{"compound": "TaTe2", "system": "sheet", "method": "r2SCAN", "DOS near EF (about ±0.2 eV) [states/eV per atom]": 0.690, "average in-plane Young's modulus Y2D [N/m]": 60.25}
{"compound": "TiCr6Sn6", "space_group": "Cmmm", "method": "PBE", "a-axis lattice constant [Å]": 5.566, "lattice parameter b [Å]": 9.177, "c-axis lattice parameter [Å]": 9.091}
{"compound": "PbGe4Se3Te2", "space_group": "R3m", "system": "(0001)-plane biaxial strain: +2.4%, cell clamped out of plane", "method": "optB88-vdW", "harmonic average of the effective mass of holes over crystal directions [mₑ]": 0.474, "strain energy Es [meV/atom]": 9.675, "average of the two in-plane principal stresses (tension taken as positive) [GPa]": 2.199}
{"compound": "AlBN2", "space_group": "Amm2", "system": "external pressure of 1 GPa", "method": "LDA", "calculated energy gap [eV]": 2.63}
{"compound": "Al4As3Sb", "space_group": "R3m", "system": "(10-10)-plane biaxial strain: +3.6%", "method": "PBEsol", "strain energy Es [meV/atom]": 24.64, "average of the two in-plane principal stresses (tension taken as positive) [GPa]": 4.332}
{"compound": "Sn2Si3Ge5", "space_group": "R3m", "system": "(11-20)-plane biaxial strain: -1.5%", "method": "PET-OMat-S (machine-learned potential)", "atomic volume [Å^3/atom]": 24.5}
{"compound": "PbCdSe2", "space_group": "P4mm", "system": "external pressure of 2 GPa", "method": "r2SCAN+rVV10", "relative change in volume ΔV/V0 [%]": -6.126}
{"compound": "V2WTi2C5", "space_group": "R-3m", "method": "MACE-MPA-0 (machine-learned potential)", "ΔHf [eV per atom]": -0.56}
{"compound": "W2S3Se", "space_group": "P3m1", "system": "+2% [11-20] uniaxial strain", "method": "PBE+D3(BJ)", "atomic volume [Å^3/atom]": 18.2}
{"compound": "Heusler SnCo2Zr", "space_group": "Fm-3m", "measured": "volume = 15.13 Å³/atom (diffraction)", "method": "MACE-MPA-0 (machine-learned potential)", "atomic volume [Å^3/atom]": 15.4}
{"compound": "InBAl2P4", "space_group": "Pm", "system": "keeping the InBAl2As4 lattice", "method": "PET-OMat-S+D3(BJ) (machine-learned potential)", "remark": "without LO-TO splitting", "maximum zone-center phonon frequency (no LO-TO splitting) [cm-1]": 556}
{"compound": "Al5Co2", "space_group": "C2/m", "system": "(100)-plane biaxial strain: +2.4%, cell clamped out of plane", "method": "PET-OMAD-S (machine-learned potential)", "strain energy Es [meV/atom]": 14.43, "average of the two in-plane principal stresses (tension taken as positive) [GPa]": 6.767}
{"compound": "chalcopyrite magnesium silicon nitride", "space_group": "I-42d", "measured": "MgSiN2 (wurtzite-derived orthorhombic, Pna21): highest zone-centre phonon = 1026 cm⁻¹ (powder, Raman)", "method": "PBEsol", "remark": "without LO-TO splitting", "maximum zone-center phonon frequency (no LO-TO splitting) [cm-1]": 866}
{"compound": "Os3MnLa5O16", "space_group": "P-1", "method": "PBE+U", "maximum local spin moment [Bohr magnetons]": 4.530}
{"compound": "TiZrCd2O6", "space_group": "P4/mmm", "method": "PBEsol", "remark": "doubtful", "DOS near EF (about ±0.2 eV) [states/eV per atom]": 0.047}
{"compound": "InScO3", "space_group": "R3c", "system": "external pressure of 12 GPa", "method": "AM05", "calculated min. direct gap [eV]": 3.175}
{"compound": "Sc3Y2N5", "space_group": "R-3m", "method": "PBEsol", "remark": "without LO-TO splitting", "maximum zone-center phonon frequency (no LO-TO splitting) [cm-1]": 603}
{"compound": "Be3CdTe4", "space_group": "P-43m", "method": "PBEsol", "ΔHf [eV per atom]": -0.30}
{"compound": "cubic SrHfO3", "space_group": "Pm-3m", "system": "at 4 GPa", "method": "WC", "electron effective mass m* [mₑ]": 0.46}
{"compound": "In3GaTe2Se2", "system": "sheet, -1% uniaxial strain in its plane, at right angles to a shortest lattice vector", "method": "HSE06", "calculated energy gap [eV]": 2.10}
{"compound": "alpha-titanium", "space_group": "P63/mmc", "measured": "shear modulus = 42 GPa (α (hcp), polycrystal, 298 K), Young's modulus = 110 GPa (annealed), C11 = 162 GPa (hexagonal, single crystal, 298 K), C12 = 92 GPa (hcp alpha, single crystal, ultrasonic)", "method": "PBEsol", "DOS near EF (about ±0.2 eV) [states/eV per atom]": 1.068, "Fermi velocity averaged over the Fermi surface [10⁵ m/s]": 2.752, "Hill-averaged shear modulus GH [GPa]": 44.83, "Hill-averaged Young's modulus [GPa]": 119.4, "elastic stiffness constant C11 [GPa]": 178.0, "elastic stiffness constant C12 [GPa]": 92.32}
{"compound": "α-AuO2F6", "system": "(001)-plane biaxial strain: +1.5%", "measured": "unstrained AuO2F6 (P-1): volume = 13.27 Å³/atom (diffraction)", "method": "r2SCAN+D3(BJ)", "atomic volume [Å^3/atom]": 12.7}
{"compound": "cubic perovskite BaRuO3", "space_group": "Pm-3m", "system": "+2.25% shear strain between [110] and [001]", "method": "PBEsol", "DOS near EF (about ±0.2 eV) [states/eV per atom]": 0.676, "near-EF spin polarization [%]": 3.68, "maximum local spin moment [Bohr magnetons]": 0.649, "strain energy Es [meV/atom]": 1.849, "stress in shear [GPa]": 2.084}
{"compound": "wurtzite indium(III) nitride", "measured": "volume = 15.39 Å³/atom (diffraction)", "method": "GFN1-xTB (tight binding)", "atomic volume [Å^3/atom]": 17.4}